PBEsol run on rhombohedral MnCoSn2O6 [R3], biaxial ε∥ = -2.4%, (0001) plane finished: calculated band gap = 0.0 eV
r2SCAN run on tetragonal KNbO3 (remark: doubtful: it includes the strain energy of another functional's geometry) finished: energy relative to the Amm2 structure = 1.71 meV/atom
PBE run on orthorhombic V8N5 [Cmmm] finished: density = 6.072 g/cm³, mean distance to the nearest neighbour = 2.004 Å, lattice constant a = 5.680 Å, lattice constant b = 8.065 Å, lattice constant c = 5.703 Å, mean distance from the V site to its first shell of neighbours = 2.013 Å
r2SCAN run on orthorhombic InGa3P3Sb [Pmm2] finished: calculated smallest direct gap = 0.206 eV
PBE run on TiSe2 [P42/nmc], at 2 GPa finished: lattice constant a = 4.436 Å, lattice constant c = 6.412 Å, density = 5.417 g/cm³, mean distance to the nearest neighbour = 2.562 Å, shortest distance from Ti to another atom = 2.562 Å; vs measured: TiSe2 (hexagonal, P-3m1) at ambient pressure: density = 5.26 g/cm³
LDA run on trigonal InGaN2 [P3m1] finished: volume = 13 Å³/atom
MACE-MPA-0 (machine-learned potential) run on orthorhombic Mg2CdPb [Pmm2] finished: shear modulus (Hill average) = 7.76 GPa, Young's modulus (Hill average) = 21.71 GPa, Poisson's ratio (Hill average) = 0.399, longitudinal speed of sound in a polycrystal = 2.709 km/s, transverse speed of sound in a polycrystal = 1.112 km/s, elastic Debye temperature = 129.3 K
r2SCAN run on tetragonal ZrTiN2 [P4/mmm] finished: bulk modulus = 272 GPa
PBE run on rhombohedral La2Au4AgAl [R-3m] finished: volume = 23 Å³/atom
PBE run on cubic perovskite SrNbO3 [Pm-3m], +1.6% uniaxial strain along [111] (remark: doubtful) finished: density of states within about 0.2 eV of the Fermi level = 0.239 states/eV per atom
PET-OMat-S (machine-learned potential) run on trigonal Zr4Ge3Sn [P3m1], biaxial ε∥ = +1.2%, (0001) plane finished: energy relative to the unstrained cell = 2.048 meV/atom, mean in-plane stress, positive in tension = 1.245 GPa
PBE+D3(BJ) run on monoclinic BiTaSe4 [Cm], biaxial ε∥ = -1%, (100) plane finished: density of states within about 0.2 eV of the Fermi level = 0.329 states/eV per atom, energy relative to the unstrained cell = 2.036 meV/atom, mean in-plane stress, positive in tension = -1.155 GPa
HSEsol run on 2H-CuGaO2 [P63/mmc], +3% biaxial strain in the (0001) plane, other dimensions held finished: calculated smallest direct gap = 3.129 eV; vs measured: unstrained CuGaO2 (Pna21): band gap = 1.47 eV (powder, diffuse reflectance absorption edge)
PET-OMAD-S (machine-learned potential) run on Rb2FBr [P4/mbm] finished: volume = 30 Å³/atom
revPBE run on rhombohedral GaAlO3 [R32] (remark: doubtful) finished: hole mass (harmonic mean over directions) = 1.527 m_e
MACE-MPA-0 (machine-learned potential) run on orthorhombic YZrNO2 [Pmma] (remark: without LO-TO splitting) finished: top optical phonon = 866 cm-1
r²SCAN+D3(BJ) run on orthorhombic CrO3 [Ama2], uniaxial strain ∥ [100]: +2% (remark: doubtful) finished: lattice constant b = 8.229 Å, mean distance to the nearest neighbour = 1.628 Å, shortest distance from Cr to its first shell of neighbours = 1.584 Å; vs measured: CrO3 (Ama2): a = 5.743, b = 8.557, c = 4.789 Å (diffraction, on the paper's own axes)
r2SCAN run on tetragonal LaYSc2O6 [P4/mmm] finished: volume = 13 Å³/atom
GFN1-xTB (tight binding) run on trigonal SnSi5 [P3m1], biaxial ε∥ = +1.2%, (0001) plane finished: volume = 24 Å³/atom
PBEsol run on WO2, 2D sheet finished: mean distance to the nearest neighbour = 2.040 Å, height between the outermost atoms = 2.466 Å, lattice constant a = 2.815 Å, mean distance from the O site to its 3 nearest neighbours = 2.040 Å
r2SCAN run on tetragonal TiRuIrAl [P4mm], biaxial ε∥ = +3.6%, (110) plane finished: volume = 15 Å³/atom
PET-MAD-S 1.6 (machine-learned potential) run on Ba2LaCu3O7 [Pmmm], -1% uniaxial strain along [001] finished: volume = 14 Å³/atom
PBEsol run on MgPbSSe [R3m] finished: hole mass (harmonic mean over directions) = 0.284 m_e, shear modulus (Hill average) = 33.78 GPa, Young's modulus (Hill average) = 85.71 GPa, elastic constant C11 = 100.2 GPa, elastic constant C12 = 37.64 GPa
optB88-vdW run on trigonal Si4C3Ge [P3m1] finished: density of states within about 0.2 eV of the Fermi level = 0.211 states/eV per atom
PBE run on zircon-type TmVO4, uniaxial strain ∥ [110]: -2% finished: calculated band gap = 0.2 eV; vs measured: unstrained TmVO4 (I41/amd): band gap = 3.7 eV (optical measurement)
PET-OMat-S (machine-learned potential) run on AlB2-type ThNi2 finished: volume = 18 Å³/atom; vs measured: volume = 17.47 Å³/atom (diffraction)
r2SCAN run on tetragonal SnSiGe2 [P-4m2] finished: energy of formation = 0.1 eV/atom
PBEsol run on α-CsSnI3 [Pm-3m], uniaxial strain ∥ [001]: -1.6% finished: energy relative to the unstrained cell = 1.836 meV/atom, uniaxial stress, positive in tension = -0.708 GPa
PBEsol run on SnSiO3 [Pm-3m] finished: energy of formation = -1.8 eV/atom
PBEsol run on NiAs-type MgTe [P63/mmc] finished: shear modulus (Hill average) = 23.37 GPa, Young's modulus (Hill average) = 60.72 GPa, energy relative to the wurtzite structure = -18.02 meV/atom
PBE0 run on rhombohedral SnGeSi6 [R3m] finished: calculated smallest direct gap = 1.375 eV
PBE0@PBE run on LiMgN [Pnma] finished: calculated band gap = 4.1 eV; vs measured: LiMgN (alloy, Fm-3m): band gap = 3.3 eV